First-principles data

At the HSE level, Cr2O3 (chromia) (R-3c) shows a theoretical minimum direct band gap of 4.59 eV, a D_calc of 5.25 g cm⁻³ and an E_hull (compound itself excluded from the hull) of -178 meV per atom. As measured, it has a density of 5.22 g/cm³ (hexagonal, 298 K). As measured, Cr2O3 (corundum, R-3c) has a smallest direct gap of 3.2 eV (film, 300 K, UV-Vis-IR absorption). At the r2SCANh level, Lu3AuSiS7 (P63) shows a theoretical minimum direct band gap of 2.98 eV, a D_calc of 6.77 g cm⁻³ and an E_hull (compound itself excluded from the hull) of 78 meV per atom. According to HSE, CaPbF6 (calcium hexafluoroplumbate) (Cmcm) has a theoretical minimum direct band gap of 5.98 eV, a D_calc of 3.39 g cm⁻³ and an E_hull (compound itself excluded from the hull) of 33 meV per atom. According to HSEsol, NaAlS2 (R-3m) has a theoretical minimum direct band gap of 4.09 eV, a D_calc of 2.70 g cm⁻³ and an E_hull (compound itself excluded from the hull) of 5 meV per atom. According to HSE, Tl2Hg2PdCl8 (C2/m) has a theoretical minimum direct band gap of 3.12 eV. According to r²SCAN, VO2F (vanadium dioxyfluoride) (Cmcm) has a theoretical minimum direct band gap of 1.96 eV. According to HSE, CsIOCl2 (Pba2) has a theoretical minimum direct band gap of 2.66 eV. According to r2SCANh, barium titanium tin oxide (Ba2TiSnO6) (Fm-3m) has a theoretical minimum direct band gap of 4.41 eV, a theoretical band-gap energy (incl. SOC) of 4.35 eV, a D_calc of 6.72 g cm⁻³ and an E_hull (compound itself excluded from the hull) of -2 meV per atom. According to r2SCAN+rVV10, hexagonal yttrium oxysulfide (P-3m1) has a theoretical minimum direct band gap of 3.72 eV. At the HSE level, LaWN3 (lanthanum tungsten nitride) (Pna21) shows a theoretical minimum direct band gap of 1.46 eV. In the lab, LaWN3 (R3c) shows a smallest direct gap of 2.2 eV (powder). At the HSE06+D3 level, cesium silver chloride (CsAgCl3) (I4/mmm) shows a theoretical minimum direct band gap of 0.35 eV and a D_calc of 4.16 g cm⁻³. According to HSE, stibnite (antimony trisulfide) (Pnma) has a theoretical minimum direct band gap of 2.04 eV. In experiments on Sb2S3 (Pnma), the smallest direct gap is 1.72 eV (single crystal, direct, optical absorption). According to HSE, Cs2PdCl4 (cesium tetrachloropalladate(II)) (P4/mmm) has a theoretical minimum direct band gap of 3.38 eV. According to GGA-PBE, β-cristobalite silica (I-42d) has a theoretical minimum direct band gap of 5.74 eV. When SiO2 (P42/mnm) is measured, the optical gap is 8.75 eV (single crystal, 290 K, optical absorption threshold). At the r2SCAN+rVV10 level, MgAl2Se4 (I-4) shows a theoretical minimum direct band gap of 3.36 eV. According to HSE, TlMgPS4 (I222) has a theoretical minimum direct band gap of 3.83 eV.